compound	symmetry	case	functional	remark	result	experiment
SnO2	Fd-3m	-	GW (G0W0 from PBE)	-	calculated smallest direct gap 3.904 eV	SnO2 (P42/mnm): band gap 3.6 eV (bulk)
BaAg2Pb	No. 166	under uniaxial strain of -3% in the [0001] direction	GGA-PBEsol	-	DOS near E_F (about ±0.2 eV) 0.305 states/eV per atom; average Fermi velocity 6.752 10⁵ m/s; axial stress under uniaxial loading (tensile positive) -1.098 GPa	-
cadmium chloride	No. 166	biaxially strained by +3% in the (0001) plane, cell otherwise fixed	revPBE+D3(BJ)	-	E_strained − E_unstrained 10.26 meV per atom; mean in-plane normal stress in the tension-positive convention 2.098 GPa	-
ordered W0.5Mo0.5Se2	-	atomically thin sheet, ε = +2.25% along the shortest lattice translation, zero transverse strain	HSE06 hybrid DFT	-	CBM depth below vacuum 3.66 eV	-
RuNiGaAl	No. 99	(001) plane strained biaxially by -3%	GGA-PBEsol	-	cell volume per atom 12.2 Å^3/atom	-
BaAg2SnSe4	I222	-	PET-OMat-S (machine-learned potential)	-	cell volume per atom 29.5 Å^3/atom	volume 27.81 Å³/atom (298 K, diffraction)
ordered LiGa0.5Al0.5O2	No. 12	(001) plane strained biaxially by -1%	PBE+D3	-	m_e* 0.48 m0	-
β-magnesium chloride	-	-	r2SCAN+D4	-	shear modulus (VRH average) 14.32 GPa; Hill Young's modulus E_H 35.65 GPa; ΔE relative to R-3m 0.03 meV per atom; Poisson's ratio (Hill) 0.245	-
Ga8PAs6Sb	Pmm2	-1% biaxial strain in the (001) plane	GFN1-xTB (tight binding)	-	E_strained − E_unstrained 1.300 meV per atom; mean in-plane normal stress in the tension-positive convention -0.862 GPa	-
Ta2NbAsO10	No. 38	-	PET-MAD-S 1.6 (machine-learned potential)	without LO-TO splitting	highest-frequency Γ mode without LO–TO splitting 1025 cm^-1	-
YNiGa3Ge	No. 107	-	GGA-PBE	-	ΔH_f -0.51 eV/atom	-
LiTl2InF6	No. 225	-	GGA-PBE	-	cell volume per atom 15.8 Å^3/atom	-
Li2MgZrO4	I-4m2	+1.6% uniaxial strain along [001], other dimensions held	GGA-PBEsol	-	E_strained − E_unstrained 0.837 meV per atom; axial stress under uniaxial loading (tensile positive) 1.696 GPa	-
ordered Zr0.5Ti0.5Si2	No. 22	[010]–[100] shear strain: +3.38%	AM05	-	DOS near E_F (about ±0.2 eV) 0.356 states/eV per atom; E_strained − E_unstrained 5.853 meV per atom; shearing stress (τ) 3.620 GPa	-
monoclinic ZrO2	P21/c	-1.6% biaxial strain in the (010) plane	MACE-MPA-0 (machine-learned potential)	-	cell volume per atom 12.1 Å^3/atom	unstrained ZrO2 (P21/c): volume 11.74 Å³/atom (diffraction)
α-alumina	No. 167	P = 15 GPa	rigid-ion Morse (force field)	-	lowest optical phonon frequency at Γ (imaginary shown as negative) 289.2 cm^-1	-